Calculations on KAlTe2 (potassium aluminum telluride) (space group I4/mcm) with r2SCAN+rVV10 yield an energy of formation of -0.95 eV per atom.
With r2SCAN+rVV10, we obtain for KAgZrTe3 (potassium silver zirconium telluride) (space group P21/m) an energy of formation of -0.95 eV per atom.
Calculations on Fe5CoGe6 (iron cobalt germanide) (space group P2/m) with r2SCAN yield an energy of formation of 0.01 eV per atom.
Calculations on TiV2C (titanium vanadium carbide) (space group P4/nmm) with PBEsol yield an energy of formation of -0.44 eV per atom.
Calculations on intermetallic Ni5ZnAl2 (space group Cmmm) with r2SCAN yield an energy of formation of -0.45 eV per atom.
Calculations on Ho2C2Te (space group C2/c) with HSE06 yield an energy of formation of -0.83 eV per atom.
Calculations on magnesiochromite (magnesium chromite) with r2SCAN+U+rVV10 yield an energy of formation of -2.62 eV per atom. Experimentally, it has a formation enthalpy of -1784 kJ/mol (298.15 K, assessed experimental thermochemistry).
With HSE06, we obtain for lithium triniobate (space group P21/c) an energy of formation of -2.72 eV per atom.